Simulation summary

When HfMoN in P3m1 is calculated with PBEsol, the directionally averaged resistivity–mean free path product is 14.27 10⁻¹⁶ Ω m², the bulk resistivity × MFP, basal plane is 14.20 10⁻¹⁶ Ω m², the product of resistivity and electron mean free path along the c direction is 14.40 10⁻¹⁶ Ω m², the VRH Poisson's ratio is 0.274, the longitudinal sound speed in the polycrystalline material is 5.875 km s⁻¹ and the transverse sound velocity vt of the polycrystalline aggregate is 3.279 km s⁻¹.
When NbTiN2 in R3m is calculated with PBEsol, the directionally averaged resistivity–mean free path product is 9.853 10⁻¹⁶ Ω m², the bulk resistivity × MFP, basal plane is 9.244 10⁻¹⁶ Ω m², the product of resistivity and electron mean free path along the c direction is 11.35 10⁻¹⁶ Ω m², the VRH Poisson's ratio is 0.370, the longitudinal sound speed in the polycrystalline material is 7.472 km s⁻¹ and the transverse sound velocity vt of the polycrystalline aggregate is 3.391 km s⁻¹.
We ran PBEsol on NbTiCN in P3m1 and found that its directionally averaged resistivity–mean free path product is 12.04 10⁻¹⁶ Ω m², its bulk resistivity × MFP, basal plane is 12.88 10⁻¹⁶ Ω m², its product of resistivity and electron mean free path along the c direction is 10.66 10⁻¹⁶ Ω m², its VRH Poisson's ratio is 0.251, its longitudinal sound speed in the polycrystalline material is 8.792 km s⁻¹ and its transverse sound velocity vt of the polycrystalline aggregate is 5.067 km s⁻¹. Measurements on NbTiCN (alloy, Fm-3m) find a Poisson's ratio of 0.22 (sound velocity).
We ran r²SCAN on NiAgRu2 in P4/mmm, No. 123 and found that its directionally averaged resistivity–mean free path product is 5.703 10⁻¹⁶ Ω m², its bulk resistivity × MFP, basal plane is 4.979 10⁻¹⁶ Ω m², its product of resistivity and electron mean free path along the c direction is 8.041 10⁻¹⁶ Ω m², its VRH Poisson's ratio is 0.344, its longitudinal sound speed in the polycrystalline material is 5.467 km s⁻¹ and its transverse sound velocity vt of the polycrystalline aggregate is 2.664 km s⁻¹.
We ran PBEsol on TaNbC2 in P4/mmm, No. 123 and found that its directionally averaged resistivity–mean free path product is 7.159 10⁻¹⁶ Ω m², its bulk resistivity × MFP, basal plane is 7.191 10⁻¹⁶ Ω m², its product of resistivity and electron mean free path along the c direction is 7.097 10⁻¹⁶ Ω m², its VRH Poisson's ratio is 0.240, its longitudinal sound speed in the polycrystalline material is 7.371 km s⁻¹ and its transverse sound velocity vt of the polycrystalline aggregate is 4.309 km s⁻¹.
We ran PBEsol on HfTaC2 in P4/mmm, No. 123 and found that its directionally averaged resistivity–mean free path product is 9.771 10⁻¹⁶ Ω m², its bulk resistivity × MFP, basal plane is 10.23 10⁻¹⁶ Ω m², its product of resistivity and electron mean free path along the c direction is 8.962 10⁻¹⁶ Ω m², its VRH Poisson's ratio is 0.200, its longitudinal sound speed in the polycrystalline material is 6.551 km s⁻¹ and its transverse sound velocity vt of the polycrystalline aggregate is 4.011 km s⁻¹.
When TaVC2 in P-6m2, No. 187 is calculated with r²SCAN, the directionally averaged resistivity–mean free path product is 7.034 10⁻¹⁶ Ω m², the bulk resistivity × MFP, basal plane is 5.625 10⁻¹⁶ Ω m², the product of resistivity and electron mean free path along the c direction is 14.09 10⁻¹⁶ Ω m², the VRH Poisson's ratio is 0.326, the longitudinal sound speed in the polycrystalline material is 6.638 km s⁻¹ and the transverse sound velocity vt of the polycrystalline aggregate is 3.373 km s⁻¹.
We ran PBEsol on TaNbRu2 in P4/mmm, No. 123 and found that its directionally averaged resistivity–mean free path product is 7.551 10⁻¹⁶ Ω m², its bulk resistivity × MFP, basal plane is 7.788 10⁻¹⁶ Ω m², its product of resistivity and electron mean free path along the c direction is 7.118 10⁻¹⁶ Ω m², its VRH Poisson's ratio is 0.345, its longitudinal sound speed in the polycrystalline material is 5.418 km s⁻¹ and its transverse sound velocity vt of the polycrystalline aggregate is 2.638 km s⁻¹.
When TiWN in P3m1, No. 156 is calculated with r²SCAN, the directionally averaged resistivity–mean free path product is 9.893 10⁻¹⁶ Ω m², the bulk resistivity × MFP, basal plane is 10.34 10⁻¹⁶ Ω m², the product of resistivity and electron mean free path along the c direction is 9.113 10⁻¹⁶ Ω m², the VRH Poisson's ratio is 0.283, the longitudinal sound speed in the polycrystalline material is 6.412 km s⁻¹ and the transverse sound velocity vt of the polycrystalline aggregate is 3.525 km s⁻¹.
We ran PBEsol on rhombohedral Sb in R-3m, No. 166 (biaxial ε∥ = +1%, (10-10) plane) and found that its directionally averaged resistivity–mean free path product is 67.93 10⁻¹⁶ Ω m², its strain energy is 1.260 meV atom⁻¹ and its average in-plane normal stress (+ tensile, − compressive) is 0.687 GPa.
When TaSiC2 in P3m1, No. 156 is calculated with PBEsol, the directionally averaged resistivity–mean free path product is 13.47 10⁻¹⁶ Ω m², the bulk resistivity × MFP, basal plane is 14.55 10⁻¹⁶ Ω m², the product of resistivity and electron mean free path along the c direction is 11.74 10⁻¹⁶ Ω m², the VRH Poisson's ratio is 0.292, the longitudinal sound speed in the polycrystalline material is 6.555 km s⁻¹ and the transverse sound velocity vt of the polycrystalline aggregate is 3.551 km s⁻¹.
When SrMgGe in P-6m2, No. 187 is calculated with PBEsol, the directionally averaged resistivity–mean free path product is 37.89 10⁻¹⁶ Ω m², the bulk resistivity × MFP, basal plane is 47.17 10⁻¹⁶ Ω m², the product of resistivity and electron mean free path along the c direction is 27.19 10⁻¹⁶ Ω m², the VRH Poisson's ratio is 0.242, the longitudinal sound speed in the polycrystalline material is 4.233 km s⁻¹ and the transverse sound velocity vt of the polycrystalline aggregate is 2.469 km s⁻¹.
We ran r²SCAN on TaAs2 in I4/mmm and found that its directionally averaged resistivity–mean free path product is 7.564 10⁻¹⁶ Ω m², its bulk resistivity × MFP, basal plane is 7.493 10⁻¹⁶ Ω m², its product of resistivity and electron mean free path along the c direction is 7.710 10⁻¹⁶ Ω m², its VRH Poisson's ratio is 0.261, its longitudinal sound speed in the polycrystalline material is 4.938 km s⁻¹ and its transverse sound velocity vt of the polycrystalline aggregate is 2.807 km s⁻¹.
We ran PBEsol on TiWC in P3m1 and found that its directionally averaged resistivity–mean free path product is 43.78 10⁻¹⁶ Ω m², its bulk resistivity × MFP, basal plane is 49.35 10⁻¹⁶ Ω m², its product of resistivity and electron mean free path along the c direction is 35.72 10⁻¹⁶ Ω m², its VRH Poisson's ratio is 0.290, its longitudinal sound speed in the polycrystalline material is 6.223 km s⁻¹ and its transverse sound velocity vt of the polycrystalline aggregate is 3.386 km s⁻¹.
We ran PBEsol on TaTiW2 in P4/mmm and found that its directionally averaged resistivity–mean free path product is 4.681 10⁻¹⁶ Ω m², its bulk resistivity × MFP, basal plane is 4.775 10⁻¹⁶ Ω m², its product of resistivity and electron mean free path along the c direction is 4.503 10⁻¹⁶ Ω m², its VRH Poisson's ratio is 0.370, its longitudinal sound speed in the polycrystalline material is 4.568 km s⁻¹ and its transverse sound velocity vt of the polycrystalline aggregate is 2.075 km s⁻¹.
When Mo2RuCu in P4mm, No. 99 is calculated with PBEsol, the directionally averaged resistivity–mean free path product is 9.951 10⁻¹⁶ Ω m², the bulk resistivity × MFP, basal plane is 9.784 10⁻¹⁶ Ω m², the product of resistivity and electron mean free path along the c direction is 10.30 10⁻¹⁶ Ω m², the VRH Poisson's ratio is 0.390, the longitudinal sound speed in the polycrystalline material is 5.732 km s⁻¹ and the transverse sound velocity vt of the polycrystalline aggregate is 2.439 km s⁻¹.
We ran PBEsol on TiMoGe in P3m1, No. 156 and found that its directionally averaged resistivity–mean free path product is 16.71 10⁻¹⁶ Ω m², its bulk resistivity × MFP, basal plane is 16.24 10⁻¹⁶ Ω m², its product of resistivity and electron mean free path along the c direction is 17.72 10⁻¹⁶ Ω m², its VRH Poisson's ratio is 0.424, its longitudinal sound speed in the polycrystalline material is 5.043 km s⁻¹ and its transverse sound velocity vt of the polycrystalline aggregate is 1.829 km s⁻¹.
We ran PBEsol on Mo2AsN in P-6m2, No. 187 and found that its directionally averaged resistivity–mean free path product is 9.460 10⁻¹⁶ Ω m², its bulk resistivity × MFP, basal plane is 12.16 10⁻¹⁶ Ω m², its product of resistivity and electron mean free path along the c direction is 6.553 10⁻¹⁶ Ω m², its VRH Poisson's ratio is 0.278, its longitudinal sound speed in the polycrystalline material is 6.972 km s⁻¹ and its transverse sound velocity vt of the polycrystalline aggregate is 3.865 km s⁻¹.
When HfRuN in P3m1, No. 156 is calculated with r²SCAN, the directionally averaged resistivity–mean free path product is 10.07 10⁻¹⁶ Ω m², the bulk resistivity × MFP, basal plane is 13.92 10⁻¹⁶ Ω m², the product of resistivity and electron mean free path along the c direction is 6.487 10⁻¹⁶ Ω m², the VRH Poisson's ratio is 0.372, the longitudinal sound speed in the polycrystalline material is 4.947 km s⁻¹ and the transverse sound velocity vt of the polycrystalline aggregate is 2.235 km s⁻¹.
We ran PBEsol on WNb3 in P4/mmm, No. 123 and found that its directionally averaged resistivity–mean free path product is 5.080 10⁻¹⁶ Ω m², its bulk resistivity × MFP, basal plane is 5.032 10⁻¹⁶ Ω m², its product of resistivity and electron mean free path along the c direction is 5.178 10⁻¹⁶ Ω m², its VRH Poisson's ratio is 0.401, its longitudinal sound speed in the polycrystalline material is 4.893 km s⁻¹ and its transverse sound velocity vt of the polycrystalline aggregate is 1.986 km s⁻¹.